Calculated properties

Compound & Space group & Case & Theory & Remark & Calculated bandgap energy [eV] & measured \\
\hline
ordered Cd$_{0.75}$Zn$_{0.25}$Se & P2$_1$, #4 & +0.5% [001] uniaxial strain & HSE06@PBE & - & 1.6 & - \\
YVO$_4$ & I4$_1$/amd, #141 & -1.5% [110] uniaxial strain & PBEsol & - & 2.9 & unstrained YVO4 (I41/amd): optical gap 4.0 eV (approximate absorption edge) \\
CsLiCrO4 & F-43m & +1.5% biaxial strain in the (111) plane & HSEsol & - & 4.1 & - \\
WNb$_3$ & P4/mmm, #123 & (100)-plane biaxial strain: -0.8% & PBEsol & - & 0.0 & - \\
BAl$_3$As$_3$Sb & Ima2, #46 & - & PBE & - & 0.0 & - \\
beta-InSe & - & - & PBEsol0 & - & 1.6 & band gap 1.34 eV (as the energy of the lowest free exciton, at 17 K, by optical absorption, on a single crystal) \\
YSi$_2$NbO$_8$ & I$\bar{4}$m2, #119 & - & PBEsol & - & 2.8 & - \\
TiSiO4 & Cmmm & on the lattice of GeSiO4 & revPBE & - & 1.0 & - \\
rhombohedral Al$_4$C$_3$ & R$\bar{3}$m, #166 & (11$\bar{2}$0)-plane biaxial strain: +3.6% & HSE06+D3(BJ) & - & 1.9 & unstrained Al4C3 (R-3m): band gap 3.0 eV (approximate value) \\
SnGeSi6 & Pm & +0.75% uniaxial strain along [010] & HSE06 & doubtful: the step to a band edge, which was taken from another method's bands, may not hold here & 0.8 & - \\
InGaZnO$_4$ & R3m, #160 & (0001)-plane biaxial strain: -1.5% & HSE03 & - & 2.6 & unstrained InGaZnO4 (phase not stated): band gap 3.4 eV \\
Cr3CuN & Pm-3m & - & HSE03 & - & 0.0 & - \\
NaInF$_4$ & R$\bar{3}$m, #166 & - & PBE & - & 3.7 & - \\
3R-MoS$_2$ & - & (0001)-plane biaxial strain: -1.5% & PBE0@PBE & - & 1.9 & - \\
ZrSi$_3$O$_8$ & P3, #143 & - & LDA & - & 4.9 & - \\
NiCuIn & P3m1 & at 10 GPa & revPBE & - & 0.0 & - \\